| Formula | Symmetry | System | Theory | Remark | Volume per atom [Å³/atom] | experimental value |
|---|---|---|---|---|---|---|
| Mn$_{3}$Pt$_{4}$Cu | P4/mmm | - | HSE03 | not the ground state; doubtful: it relaxed to a cell whose proportions differ from the given one's by over 8% | 15 | - |
| Mg$_{6}$SnAl | P4/mmm | +1.5% biaxial strain in the (100) plane | r2SCAN meta-GGA | - | 22 | - |
| CrRhTe | Cmcm | at 4 GPa | optB86b-vdW | - | 18 | - |
| Fe$_{3}$Co$_{3}$Pt$_{2}$ | Fmmm | -0.75% biaxial strain in the (010) plane | SevenNet-l3i5 (machine-learned potential) | - | 12 | - |
| Fe$_{8}$Pt$_{6}$CoPd | P$\bar{1}$ | at 5 GPa | CHGNet 0.3.0 (machine-learned potential) | - | 13 | - |
| C$_{6}$FI$_{2}$N$_{3}$O$_{6}$ | C2 | +2% uniaxial strain along [001] | r2SCAN+D3(BJ) | - | 16 | - |
| Ga$_{2}$Al$_{2}$NP$_{3}$ | Cm | - | GFN1-xTB (tight binding) | - | 19 | - |
| PdAg$_{3}$Au$_{3}$In$_{5}$ | P3m1 | - | PET-OMat-S (machine-learned potential) | - | 23 | - |
| Hf$_{3}$NbCN$_{3}$ | Amm2 | -0.5% biaxial strain in the (001) plane | PET-OMAD-S (machine-learned potential) | - | 11 | - |
| Zr$_{3}$TaC$_{2}$ | C2/m | - | OFR2 | - | 16 | - |
| YRu$_{2}$AsP | I4mm | - | GGA-PBEsol | - | 16 | - |
| Rb$_{4}$In$_{4}$Po$_{3}$Te | Cm | - | GGA-PBEsol | - | 40 | - |
| AlIn$_{3}$Se$_{4}$ | P1 | - | rev-vdW-DF2 | - | 29 | - |
| LaNi$_{2}$Ga | P6$_{3}$/mmc | - | SevenNet-l3i5 (machine-learned potential) | - | 18 | - |
| CoIn$_{3}$Ni$_{4}$ | P4/mmm | - | PET-OMat-S (machine-learned potential) | - | 14 | - |
| IrNi | I4$_{1}$/amd | - | r2SCAN-L | - | 13 | - |
| In5GaP3Sb3 | P3m1 | - | r2SCAN meta-GGA | - | 29 | - |
| HfRuGa$_{2}$ | Cmcm | - | GGA-PBEsol | - | 16 | - |
| Hf$_{2}$Sn$_{3}$Te$_{10}$ | P$\bar{3}$m1 | -2% biaxial strain in the (0001) plane | r2SCAN+D3(BJ) | - | 31 | - |
| hcp Ar | P63/mmc | - | r2SCAN+rVV10 | - | 34 | - |
| neptunium diarsenide | P4/nmm | - | PET-OMat-S (machine-learned potential) | - | 21 | volume 20.95 Å³/atom (diffraction) |
| NbW$_{4}$PtAl$_{2}$ | Pm | - | HSEsol+SOC | - | 15 | - |
| Zn6SSeTe4 | Cm | - | MACE-MPA-0 (machine-learned potential) | - | 28 | - |
| PbSnMgTe$_{3}$ | Imm2 | - | r2SCAN meta-GGA | - | 31 | - |